Computed values

BaNi3P2 (1 0 0) surface (No. 12), 19.8 Å slab
functional: MS-B86bl
remark: doubtful: it includes the strain energy of another functional's geometry
surface energy σ: 1.05 J m⁻²

Y2Rh3Au (No. 166), point defect Pd_Au, 1-in-4 replacement
functional: SG4
remark: doubtful: it includes the strain energy of another functional's geometry
energy of substitution: -0.19 eV

CuAl2-type CuIn2 (No. 140)
functional: PET-MAD-S 1.6 (machine-learned potential)
volume: 19.4 Å^3/atom

RuIrCuAl (1 1 0) surface (No. 99), 4.0 Å slab
functional: DFT (LDA)
remark: doubtful: it includes the strain energy of another functional's geometry
surface energy σ: 2.69 J m⁻²

AgCuIn2Se4 (I-42m)
functional: HSEsol
calculated min. direct gap: 0.503 eV
harmonic average of the effective mass of holes over crystal directions: 0.171 m0
measured: AgCuIn2Se4 (alloy, I-42d): band gap 1.09 eV (film, 300 K, optical transmission)

MgSc3Ni2 (P4/mmm), (110) surface, 8.9 Å film
functional: DFT (LDA)
remark: doubtful: it includes the strain energy of another functional's geometry
surface energy σ: 1.35 J m⁻²

tetragonal double perovskite Ba2HoTaO6
functional: DFT-HSE06
largest single-site spin moment (m_max): 3.939 Bohr magnetons

RaMnSbF (No. 129)
functional: SOGGA
remark: not the ground state
magnetic moment per atom: 0.95 Bohr magnetons per atom

PtAg3Zn4 (1 1 0) surface (No. 123), 10.2 Å slab
functional: DFT (LDA)
electron work function: 4.92 eV

BaGa4 (I4/mmm), La substituting for Ba, 1 in 5
functional: r2SCAN+D3(BJ)
energy of substitution: -0.28 eV

W2MoReS8 (No. 44), point defect Mo_W[0], 24 atoms per supercell
functional: r2SCAN+rVV10
average outward displacement of the defect's nearest neighbors: 0.002 Å

TiTa6Nb2 (11-20) surface (No. 164), 6.9 Å slab
functional: HSEsol
electron work function: 4.99 eV